crystal	space group	method	remark	result	experiment
Mn2GeCl6	P-31m, no. 162	TASK	doubtful	effective mass of electrons 4.57 mₑ	-
IrCo6Ag5	Cmmm	r2SCAN	-	atomic volume 14.2 Å³ per atom	-
CaTiRhP2	I-4m2, no. 119	TM	-	calculated E_gap 0.00 eV	-
NiAs-type PtSn	P6_3/mmc, no. 194	HSE06	-	heat of formation -0.71 eV atom⁻¹	formation enthalpy -117 kJ/mol, or -0.607 eV per atom (give or take 0.022, at 298 K, by direct calorimetry)
Nb2GeSTe	P3m1, no. 156	PBEsol+DMFT	-	calculated E_gap 0.00 eV	-
TaCr2BC	Pmc2_1, no. 26	PBEsol	without LO-TO splitting	highest phonon wavenumber at q = 0 (without LO–TO splitting) 741 cm⁻¹	-
Ta5W3	Im-3m, no. 229	r2SCAN	-	unit-cell parameter a 6.490 Å; mass per unit volume 17.69 g/cm3; nearest-neighbor distance averaged over all atoms 2.810 Å	-
ScIr2Cd	Fm-3m, no. 225	LDA	-	density of states within about 0.2 eV of the Fermi energy 0.523 states/eV per atom; mean carrier speed at the Fermi energy 6.022 10⁵ m/s; VRH shear modulus G 73.14 GPa; aggregate Young's modulus Y (VRH) 196.6 GPa; second-order elastic constant C11 257.7 GPa; second-order elastic constant C12 186.1 GPa	-
Mo3Ir2Ni	P-6m2, no. 187	r2SCAN	-	atomic volume 14.3 Å³ per atom	-
ZnPbHg6Se8	Pm, no. 6	r2SCAN	-	mass per unit volume 7.365 g/cm3; nearest-neighbor distance averaged over all atoms 2.616 Å; unit-cell parameter a 7.141 Å; b-axis length 8.798 Å; c-axis length 7.565 Å; conventional-cell β 90.37 degrees	-
Ca2In6Cd	P-3m1	MACE-MPA-0 (machine-learned potential)	-	bulk elastic modulus 37 GPa	-
Be2SnPbPAs3	P1, no. 1	N12	-	calculated E_gap 0.15 eV	-
TiNb2Ge	Cmcm, no. 63	HSE06	-	calculated E_gap 0.00 eV	-
Ag7Cu	C2/m, no. 12	LDA	-	density of states within about 0.2 eV of the Fermi energy 0.256 states/eV per atom	-
Al4N2PAs	R3m, no. 160	vdW-DF3-opt2	-	density of states within about 0.2 eV of the Fermi energy 0.089 states/eV per atom	-
YAg2Ga2	I4/mmm, no. 139	WC	-	density of states within about 0.2 eV of the Fermi energy 0.535 states/eV per atom	-